Computed values

## ordered Ge0.25Sn0.75O2 (space group Immm)
LDA (VWN) results
calculated E_g^dir: 0.907 eV

## B-Ta2O5, +0.75% equibiaxial strain in (010)
r²SCAN+rVV10 results
calculated E_g^dir: 3.710 eV
experimental value: unstrained Ta2O5 (Amm2): band gap = 4.0 eV (powder, diffuse reflectance)

## Ge1 S2, freestanding sheet
PBEsol results
calculated E_g^dir: 1.640 eV

## ordered InSe0.5S0.5 (space group P3m1)
PBE+D3(BJ) results
calculated E_g^dir: 0.470 eV